Q: What does LDA give for CuI₄In (P-3m1, trigonal)?
A: The volume per atom is 30.8 Å³/atom.

Task: estimate the PET-MAD-S 1.6 (machine-learned potential) result for sodium orthostannate (P-1, triclinic) (-1.5% [001] uniaxial strain).
Answer: volume per atom 14.7 Å³/atom
In the lab, unstrained Na4SnO4 (P-1) shows a volume of 15.05 Å³/atom (293 K, diffraction).

Q: What does PET-OMAD-S (machine-learned potential) give for 27R-silicon carbide?
A: The volume per atom is 10.4 Å³/atom.
Experimentally, it has a volume of 10.34 Å³/atom (27-layer polytype, diffraction).

Q: What does PET-OMAD-S+D3(BJ) (machine-learned potential) give for ordered In₀.₇₅Ga₀.₂₅Se (P3m1, trigonal) (+0.5% [0001] uniaxial strain)?
A: The volume per atom is 26.4 Å³/atom.

Q: What does PBEsol give for Al₂Ge (P-3m1, trigonal)?
A: The volume per atom is 16.9 Å³/atom.

Q: What does PBE give for ordered Si₁.₅Ge₁.₅N₄ (C2, monoclinic)?
A: The volume per atom is 10.8 Å³/atom.

Task: estimate the MACE-MPA-0 (machine-learned potential) result for Ta3TiVC5 (I4mm).
Answer: volume per atom 10.6 Å³/atom

Task: estimate the LDA result for ZrI4 (P-43m).
Answer: volume per atom 43.2 Å³/atom

Task: estimate the PBE+D3(BJ) result for ordered Cd₀.₇₅Zn₀.₂₅Se (P-43m, cubic).
Answer: volume per atom 26.8 Å³/atom

Task: estimate the GFN1-xTB (tight binding) result for GeSi4 (Cm) (-1% biaxial strain in the (100) plane).
Answer: volume per atom 22.2 Å³/atom

Task: estimate the Stillinger-Weber (force field) result for Cd2SSe (P3m1) (P3m1 order with 12% unlike pairs).
Answer: volume per atom 26.2 Å³/atom

Task: estimate the GFN1-xTB (tight binding) result for TaMo3Se8 (Imm2) (-0.5% biaxial strain in the (010) plane).
Answer: volume per atom 19.3 Å³/atom

Q: What does PET-OMat-S (machine-learned potential) give for TiTa2CN2 (P-6m2)?
A: The volume per atom is 10.8 Å³/atom.

Task: estimate the MACE-MPA-0 (machine-learned potential) result for layered lithium niobite (+2% equibiaxial strain in (0001)).
Answer: volume per atom 10.5 Å³/atom
As measured, unstrained LiNbO2 (P63/mmc) has a volume of 9.66 Å³/atom (diffraction).

Task: estimate the PET-OMat-S (machine-learned potential) result for CdHgMg₂Te₄ (Cm, monoclinic) (-1% equibiaxial strain in (010)).
Answer: volume per atom 35.1 Å³/atom

Task: estimate the PBEsol result for CNbTa (P3m1, trigonal) (+1.5% equibiaxial strain in (0001)).
Answer: volume per atom 14.0 Å³/atom